First-principles data

Task: estimate the HSE06 hybrid DFT result for Li2Zn2AsP (space group Cm) (+2.4% uniaxial strain along [100], other dimensions held).
Answer: calculated smallest direct gap 1.675 eV

Task: estimate the HSE06 hybrid DFT result for full-Heusler Ba2AuSb.
Answer: calculated smallest direct gap 1.361 eV

Task: estimate the r2SCAN+rVV10 result for SiGe (space group P-6m2, No. 187).
Answer: calculated smallest direct gap 0.955 eV

Q: What does DFT-LDA give for KNaSbH (space group P3m1, No. 156)?
A: The calculated smallest direct gap is 1.083 eV.

Task: estimate the r2SCAN+SOC result for BaAgAuSe2 (space group Cmme, No. 67).
Answer: calculated smallest direct gap 1.061 eV

Task: estimate the DD-RSH-CAM+SOC result for Lu2O2Te (space group P-3m1, No. 164) (+1% isotropic strain within the (10-10) plane).
Answer: calculated smallest direct gap 1.028 eV

Task: estimate the HSE06 hybrid DFT result for Ba6HfO8 (space group Fm-3m, No. 225) (at p = 2 GPa).
Answer: calculated smallest direct gap 3.881 eV

Task: estimate the PBE0 result for Zn2SSe (space group P3m1, No. 156).
Answer: calculated smallest direct gap 3.333 eV

Task: estimate the HISS+SOC result for MoSSe (space group Cm, No. 8) (+0.75% isotropic strain within the (100) plane).
Answer: calculated smallest direct gap 1.759 eV

Task: estimate the r2SCANh result for Hg2Mg4SeTe5 (space group P3m1, No. 156) (-1.6% uniaxial deformation along [11-20]).
Answer: calculated smallest direct gap 0.718 eV

Task: estimate the TPSSh result for CaZn4Se5 (space group I-4m2, No. 119).
Answer: calculated smallest direct gap 2.208 eV

Task: estimate the HISS result for PbO (space group I4/m) (+3.6% shear strain between [100] and [001]).
Answer: calculated smallest direct gap 2.713 eV
In experiments on unstrained PbO (P4/nmm), the smallest direct gap is 2.84 eV (300 K, optical absorption).

Task: estimate the DD-r2SCANH result for BaSbAsO6 (space group P312) (at 8 GPa).
Answer: calculated smallest direct gap 7.167 eV

Task: estimate the r2SCAN-L result for NaAlSe2 (space group C2/c, No. 15) (-1.6% isotropic strain within the (001) plane).
Answer: calculated smallest direct gap 3.075 eV

Task: estimate the DD-RSH-CAM result for MgCd2HgS4 (space group Pm, No. 6).
Answer: calculated smallest direct gap 2.683 eV

Task: estimate the HSE06 hybrid DFT result for HgBr3 (space group C2, No. 5) (remark: doubtful: it relaxed to a cell whose proportions differ from the given one's by over 8%).
Answer: calculated smallest direct gap 3.247 eV

Task: estimate the sX-LDA result for MgZn2Se3 (space group P3m1).
Answer: calculated smallest direct gap 2.434 eV

Q: What does DD-RSH-CAM give for Ga4Se3S5 (space group P1, No. 1)?
A: The calculated smallest direct gap is 2.241 eV.

Q: What does PBE0 give for Cd2Hg4STe5 (space group P3m1, No. 156) (+0.5% uniaxial deformation along [1-100])?
A: The calculated smallest direct gap is 0.500 eV.

Q: What does HSE06 hybrid DFT give for NaGaTe2 (space group P-3m1, No. 164)?
A: The calculated smallest direct gap is 0.918 eV.

Q: What does M06-2X give for InGaAlP3 (space group P3m1, No. 156)?
A: The calculated smallest direct gap is 4.608 eV.

Task: estimate the HISS result for CsRb3K2As2 (space group P3m1) (at 3 GPa).
Answer: calculated smallest direct gap 1.246 eV

Task: estimate the DSH result for InAl2B2N5 (space group Imm2, No. 44).
Answer: calculated smallest direct gap 4.127 eV

Q: What does DD-r2SCANH give for Mg5CdZn2O8 (space group P4/mmm) (at 10 GPa)?
A: The calculated smallest direct gap is 5.920 eV.

Task: estimate the HSE06 hybrid DFT result for HfTiSn2C4 (space group P3m1, No. 156) (-3% isotropic strain within the (11-20) plane).
Answer: calculated smallest direct gap 2.033 eV

Task: estimate the DFT-LDA result for MgV2S6 (space group C2/m) (-3% biaxial strain in the (001) plane).
Answer: calculated smallest direct gap 0.751 eV

Task: estimate the HSE06 hybrid DFT result for CaHfIrAl (space group F-43m).
Answer: calculated smallest direct gap 2.317 eV and median energy of the optical transitions 3.502 eV

Q: What does r2SCAN meta-GGA give for K2BeO2 (space group I4/mmm, No. 139)?
A: The calculated smallest direct gap is 3.314 eV.

Task: estimate the HSE06 hybrid DFT result for PbHgSSe (space group P63mc, No. 186) (at p = 1 GPa).
Answer: calculated smallest direct gap 1.534 eV

Q: What does GW (G0W0@LDA) give for AlP (space group P42/mnm, No. 136) (using the AlAs cell parameters)?
A: The calculated smallest direct gap is 2.601 eV.
When unstrained AlP (F-43m) is measured, the smallest direct gap is 3.6 eV (298 K).

Q: What does HSE06 hybrid DFT give for LuAgSe2 (space group P2/m, No. 10)?
A: The calculated smallest direct gap is 2.324 eV.

Q: What does HSE06 hybrid DFT give for ZnGa2GeN4 (space group Pmm2, No. 25)?
A: The calculated smallest direct gap is 1.796 eV.
Experiment gives ZnGa2GeN4 (alloy, P63mc) a band gap of 3.02 eV.